Computed values

B1 lanthanum antimonide, biaxially strained by +1% in the (001) plane; PBE (remark: doubtful); electronic density of states near the Fermi level (within about 0.2 eV) 0.132 states/eV per atom
RuCo (space group R-3m); WC (remark: not the ground state); electronic density of states near the Fermi level (within about 0.2 eV) 1.373 states/eV per atom; Fermi velocity averaged over the Fermi surface 4.085 10⁵ m/s
rock-salt zirconium nitride; rSCAN; electronic density of states near the Fermi level (within about 0.2 eV) 0.330 states/eV per atom; Fermi velocity averaged over the Fermi surface 10.32 10⁵ m/s
Li2ReMoO6 (space group R-3); rSCAN; electronic density of states near the Fermi level (within about 0.2 eV) 0.442 states/eV per atom
RuCoNi (space group C2/m), +1.5% uniaxial strain along [010]; r2SCAN; electronic density of states near the Fermi level (within about 0.2 eV) 1.121 states/eV per atom; spin polarization P close to the Fermi level -29.82 %; maximum site-projected spin moment 1.957 μ_B
manganese aluminum boride MAB phase (space group Cmmm, orthorhombic); LDA; electronic density of states near the Fermi level (within about 0.2 eV) 0.693 states/eV per atom; maximum site-projected spin moment 0.000 μ_B; vs experiment: ordered moment 0.71 μB (for Mn, 1.6 K, neutron powder diffraction)
WMoN2 (space group P-3m1, trigonal); PBEsol; electronic density of states near the Fermi level (within about 0.2 eV) 0.434 states/eV per atom; Fermi velocity averaged over the Fermi surface 7.413 10⁵ m/s
CsCl-type ruthenium monosilicide, sheared by +1.2% between the [001] and [110] axes; PBEsol (remark: doubtful); electronic density of states near the Fermi level (within about 0.2 eV) 0.124 states/eV per atom
ZrMoCS (space group P-6m2); PW91; electronic density of states near the Fermi level (within about 0.2 eV) 0.511 states/eV per atom
Ti3Al5 (space group P4/mmm); PBEsol; electronic density of states near the Fermi level (within about 0.2 eV) 0.671 states/eV per atom
Sr2TiRuO6 (space group P4/mmm, tetragonal), biaxially strained by +2.4% in the (100) plane; r2SCAN; electronic density of states near the Fermi level (within about 0.2 eV) 0.136 states/eV per atom; spin polarization P close to the Fermi level -78.39 %; maximum site-projected spin moment 1.427 μ_B; strain-induced change in total energy 16.12 meV atom⁻¹; half-trace of the in-plane stress tensor (compression negative) 8.751 GPa
germanium (space group Ia-3, cubic), at 4 GPa; GFN1-xTB (tight binding); electronic density of states near the Fermi level (within about 0.2 eV) 0.173 states/eV per atom
CaSrSn2Se6 (space group Fm-3m); r2SCAN; electronic density of states near the Fermi level (within about 0.2 eV) 0.478 states/eV per atom; ΔE (vs. Imm2 phase) 247.2 meV atom⁻¹
Ru2Cl5Br (space group Amm2, orthorhombic), biaxially strained by +3% in the (001) plane; rev-vdW-DF2; electronic density of states near the Fermi level (within about 0.2 eV) 0.830 states/eV per atom; half-trace of the in-plane stress tensor (compression negative) 1.822 GPa
tungsten carbide (space group P63mc, hexagonal), keeping the WN lattice; PBE (remark: doubtful); electronic density of states near the Fermi level (within about 0.2 eV) 0.229 states/eV per atom
Sr2GaMnO5F (space group Pmmm, orthorhombic), sheared by +4.5% between the [100] and [001] axes; r2SCAN (remark: not the ground state; doubtful); electronic density of states near the Fermi level (within about 0.2 eV) 0.043 states/eV per atom; spin polarization P close to the Fermi level -14.48 %
ZrTiPb2 (space group Pmma, orthorhombic), uniaxial strain ∥ [100]: +3%, transverse dimensions constant; PBE; electronic density of states near the Fermi level (within about 0.2 eV) 0.556 states/eV per atom
AlW3 (space group R-3m, rhombohedral); optB88-vdW; electronic density of states near the Fermi level (within about 0.2 eV) 0.658 states/eV per atom; Fermi velocity averaged over the Fermi surface 4.695 10⁵ m/s
Sc2In (space group P63/mmc, hexagonal), (10-10) in-plane biaxial strain of -3.6%, no out-of-plane cell relaxation; r2SCAN; electronic density of states near the Fermi level (within about 0.2 eV) 1.238 states/eV per atom; strain-induced change in total energy 33.89 meV atom⁻¹; half-trace of the in-plane stress tensor (compression negative) -7.023 GPa
WHfO4 (space group I-4m2), at 5 GPa; LDA; electronic density of states near the Fermi level (within about 0.2 eV) 0.363 states/eV per atom
Fe4P (space group P-43m, cubic); PBE (remark: doubtful); electronic density of states near the Fermi level (within about 0.2 eV) 0.969 states/eV per atom
AgInO2 (space group P3m1); LDA; electronic density of states near the Fermi level (within about 0.2 eV) 0.398 states/eV per atom; Fermi velocity averaged over the Fermi surface 1.312 10⁵ m/s
BePbAs2 (space group R3m), -3.6% uniaxial strain along [11-20]; PW91; electronic density of states near the Fermi level (within about 0.2 eV) 0.141 states/eV per atom
CrCo2Al (space group Fm-3m, cubic); LDA; electronic density of states near the Fermi level (within about 0.2 eV) 1.054 states/eV per atom; Fermi velocity averaged over the Fermi surface 1.219 10⁵ m/s; spin polarization P close to the Fermi level 95.90 %; maximum site-projected spin moment 1.380 μ_B
alpha-manganese telluride (space group P63/mmc, hexagonal), biaxially strained by -2% in the (0001) plane; PBE+rVV10L (remark: doubtful); electronic density of states near the Fermi level (within about 0.2 eV) 0.183 states/eV per atom
AlB2-type hafnium diboride (space group P6/mmm, hexagonal), at 12 GPa; MS2; electronic density of states near the Fermi level (within about 0.2 eV) 0.093 states/eV per atom
SnGe (space group P63mc, hexagonal); PBEsol; electronic density of states near the Fermi level (within about 0.2 eV) 0.040 states/eV per atom; ΔE (vs. P3m1 phase) -37.46 meV atom⁻¹
Ba2SnPbO6 (space group P4/mmm); PBEsol (remark: doubtful); electronic density of states near the Fermi level (within about 0.2 eV) 0.045 states/eV per atom
Sn2SiC (space group Cm, monoclinic), keeping the Ge2SiC lattice; r2SCAN (remark: doubtful); electronic density of states near the Fermi level (within about 0.2 eV) 0.290 states/eV per atom
CoPd (space group R-3m, rhombohedral), biaxially strained by +0.75% in the (10-10) plane; WC; electronic density of states near the Fermi level (within about 0.2 eV) 1.115 states/eV per atom; Fermi velocity averaged over the Fermi surface 3.508 10⁵ m/s; spin polarization P close to the Fermi level -74.09 %; maximum site-projected spin moment 1.934 μ_B; vs experiment: unstrained CoPd (phase not stated): ordered moment 2 μB (for Co, neutron diffraction)
NbMoN2 (space group P-3m1, trigonal), biaxially strained by +1.5% in the (0001) plane; PBEsol; electronic density of states near the Fermi level (within about 0.2 eV) 0.455 states/eV per atom; strain-induced change in total energy 9.195 meV atom⁻¹; half-trace of the in-plane stress tensor (compression negative) 9.974 GPa
TaN (space group F-43m), on the lattice of HfN; LDA; electronic density of states near the Fermi level (within about 0.2 eV) 0.707 states/eV per atom; Fermi velocity averaged over the Fermi surface 3.674 10⁵ m/s